ordered PbS$_{0.5}$Se$_{0.5}$ (R-3m) by HSE06@PBE -> theoretical maximum bandgap in the neighbourhood of the Fermi energy 0.777 eV, theoretical energy of the lowest unoccupied state relative to the highest occupied state 0.777 eV; vs measured: PbS0.5Se0.5 (alloy, Fm-3m): band gap = 0.33 eV (300 K)